ScAuCs₂I₆ (No. 123) by rev-vdW-DF2 -> calculated direct band gap 1.17 eV
V₂Tl₂Cs₂O₇ (No. 166) by DFT-HSE06 -> calculated direct band gap 3.59 eV
ZnCd₄Te₅ (No. 82) by DFT-HSE06 -> calculated direct band gap 1.69 eV; vs measured: ZnCd4Te5 (alloy, F-43m): band gap 1.57 eV (300 K, optical transmission cut-on)
LiGeI₃ (No. 8) by DFT-HSE06 -> calculated direct band gap 2.60 eV, calculated band gap with SOC 2.29 eV
Be4IBrF6 (C2) by DFT-HSE06 -> calculated direct band gap 5.93 eV
BiLi₂Se₂Br (No. 164) by DFT-r2SCAN -> calculated direct band gap 1.89 eV
IrBaRbH₆ (No. 166) by DFT-HSE06 -> calculated direct band gap 4.44 eV
NaAuS₂H₂ (No. 5) by DFT-r2SCAN -> calculated direct band gap 3.27 eV, calculated band gap with SOC 3.14 eV
CuTlI₂ (No. 119) by DFT-HSE06 -> calculated direct band gap 2.83 eV
Mo₂WS₆ (No. 8) by DFT-HSE06 -> calculated direct band gap 1.39 eV
Ba2HgWO6 (I-42m) by DFT-HSE06 -> calculated direct band gap 3.89 eV, crystal density 6.66 g/cm3, E_compound − E_competing phases 178 meV per atom
TlK₂Sb (No. 225) by DFT-HSE06 -> calculated direct band gap 1.16 eV, crystal density 4.69 g/cm3
KBF₄ (No. 216) by DFT-HSE06 -> calculated direct band gap 9.41 eV
V₂O₅ (No. 12) by DFT-HSE06 -> calculated direct band gap 3.31 eV; vs measured: V2O5 (Pmmn): smallest direct gap 2.3 eV (powder, diffuse reflectance)
YSr₂SbO₆ (No. 225) by DFT-HSE06 -> calculated direct band gap 5.50 eV
H₂F₅NO (No. 6) by DFT-HSE06 -> calculated direct band gap 7.40 eV
Tl₂Se₄Cl (No. 5) by r2SCAN+rVV10 -> calculated direct band gap 1.39 eV
PSCl (No. 9) by r2SCAN+D4 -> calculated direct band gap 3.17 eV
Rb2B4O7 (Fdd2) by DFT-HSE06 -> calculated direct band gap 4.82 eV
BeYRbS₃ (No. 63) by DFT-HSE06 -> calculated direct band gap 3.64 eV
Bi₃TeI₇ (No. 156) by HSE06+D3 -> calculated direct band gap 2.63 eV, crystal density 6.38 g/cm3, E_compound − E_competing phases 5 meV per atom
KH₂ClF₆ (No. 12) by DFT-HSE06 -> calculated direct band gap 5.95 eV, crystal density 1.74 g/cm3, E_compound − E_competing phases 54 meV per atom
PdCs₃ClF₄ (No. 63) by DFT-HSE06 -> calculated direct band gap 4.15 eV
Al₃GaO₆ (No. 146) by DFT-HSE06 -> calculated direct band gap 6.96 eV, crystal density 4.68 g/cm3, E_compound − E_competing phases 13 meV per atom; vs measured: Al3GaO6 (alloy, R-3c): band gap 7.88 eV (film, XPS energy-loss onset)